C14H10O6U (C2/m): calculated and measured properties

Volume. Calculations give 10.54 Å³/atom with r²SCAN+rVV10. In the lab it is 11.34 Å³/atom (296 K, diffraction).